InGa3P3As (space group Amm2) by SCAN -> computed bandgap energy 1.1 eV
Na2RuI6 (space group R-3) by HISS -> computed bandgap energy 1.4 eV
Lu2ScF9 (space group R-3) by r2SCAN -> computed bandgap energy 6.0 eV
Mg2CdZnTe4 (space group Pmm2), +3.38% shear strain between [010] and [100] by GW (G₀W₀@HSE06) -> computed bandgap energy 2.8 eV
TlGeSbBr6 (space group P312) by PBEsol -> computed bandgap energy 1.8 eV
Y2AlSi2 (space group Immm), +1% biaxial strain in the (001) plane by HISS -> computed bandgap energy 0.0 eV
Y2CN2O2 (space group P-3m1), +3% biaxial strain in the (0001) plane by HSE06 -> computed bandgap energy 4.9 eV
B3PSb2 (space group P3m1) by HISS+SOC -> computed bandgap energy 1.2 eV
Ba2AuSb (space group R-3m) by r2SCAN -> computed bandgap energy 0.9 eV
ordered Cd0.75Hg0.25Te (space group R3m), +2.25% uniaxial strain along [1-100], other dimensions held by GW (G₀W₀@HSE06) -> computed bandgap energy 0.9 eV; vs measured: Cd0.75Hg0.25Te (alloy, F-43m): optical gap = 1.15 eV (film, electrodeposited as x = 0.72, annealed at 300 C with Hg loss, optical absorption)
TiMoSeTe3 (space group P3m1) by r2SCAN+rVV10 -> computed bandgap energy 0.0 eV
TaAs2 (space group C2/m) by revTPSS -> computed bandgap energy 0.0 eV
ordered AuBr1.5Cl0.5 (space group Pm) by HISS (remark: doubtful: the run may have ended in a false, metastable or unconverged electronic or spin state) -> computed bandgap energy 0.0 eV
SnPtS2Se2 (space group P3m1) by GW (G₀W₀@r2SCAN) -> computed bandgap energy 1.0 eV
Cd3Hg2STe4 (space group R3m) by TASK -> computed bandgap energy 0.7 eV
PdTe (space group R3m) by HSEsol -> computed bandgap energy 0.0 eV; vs measured: PdTe (P63/mmc): band gap = 0 eV (a metal, no gap)
SrZn2F6 (space group C2/m), +2.4% biaxial strain in the (001) plane by r2SCAN+D3(BJ)-ATM -> computed bandgap energy 5.1 eV
ScGa2N3 (space group Immm) by r2SCANh -> computed bandgap energy 2.8 eV
PbHgS2 (space group Amm2) by r2SCAN+rVV10 -> computed bandgap energy 0.0 eV
LaPt5 (space group Cmmm) by HSE06 -> computed bandgap energy 0.0 eV; vs measured: LaPt5 (CaCu5 type, P6/mmm): band gap = 0 eV (a metal, no gap)
BeAu2SiTe4 (space group I-4) by HSE06 -> computed bandgap energy 1.0 eV
Pb2LaTaO6 (space group R-3) by r2SCAN -> computed bandgap energy 3.3 eV
In2GaN3 (space group P-3m1), at 15 GPa by r2SCAN -> computed bandgap energy 1.4 eV
RbAu2PS4 (space group I222) by HSE06 -> computed bandgap energy 2.8 eV